formula; space group; case; functional; remark; energy of formation [eV/atom]; expt.
Ca3InO; Pm-3m; -; DFT-r2SCAN; -; -1.57; -
InCo₂Zn; P4/mmm; -; DFT-PBEsol; -; 0.09; -
marcasite-type RuSb₂; Pnnm; -; DFT-r2SCAN; -; -0.28; formation enthalpy -50.4 kJ/mol (give or take 0.016, by direct synthesis calorimetry)
Al₂CuZnAg₄; Cmmm; -; DFT-HSE06; -; -0.06; -
MgLiCsTe₂; C2/m; -; PBEsol+D3(BJ); doubtful: it includes the strain energy of another functional's geometry; -1.01; -
Pt₇Ru; Fm3̄m; -; DFT-PBEsol; -; 0.03; -
PtZrSe₃Te; P3m1; -; vdW-DF2; -; -0.84; -
SbAlO3; R3m; -; MACE-MPA-0 (machine-learned potential); -; -2.18; -
Ag₂AuPt; P4mm; -; RPA@r2SCAN; -; 0.01; -
BiGa₂SbSe₈; Cmmm; -; DFT-HSE06; -; -0.01; -
Sn₂CAs₄; Aea2; -; vdW-DF2; -; 0.37; -
SnCeO₄; P4/mmm; superlattice with 1/1 periodicity; LAK; -; -2.68; -
PdNb; P4/mmm; -; DFT-r2SCAN; -; -0.32; -
YScBi2O8; P2; -; DFT-r2SCAN; -; -2.15; -
BiBa₄As₃O₁₀; P1; -; optB86b-vdW; doubtful: it includes the strain energy of another functional's geometry; -2.24; -
CaSbN; P2₁/m; -; DFT-HSE06; -; -0.54; -
Ti4Cr; I4/m; -; SevenNet-l3i5 (machine-learned potential); -; -0.03; -
MnCo2; Fd-3m; -; SevenNet-0 (machine-learned potential); -; 0.14; -
ordered Mo₀.₅W₀.₅GeSi; Cmmm; -; PET-OMAD-S (machine-learned potential); -; -0.30; -
AuSr₂As; R3̄m; -; DFT-PBEsol; -; -0.85; -
P₂S₃; P1̄; -; DFT (LDA); doubtful: it includes the strain energy of another functional's geometry; -0.20; P2S3 (phase not stated): formation enthalpy -19.2 kcal/mol (298 K)
Nb3MoRu2; Cmmm; -; DFT-r2SCAN; -; -0.28; -
HfPt2Se6; R-3; -; r2SCAN+D3(BJ); -; -0.73; -
LiAg2Si; Fm-3m; -; WC; -; -0.18; -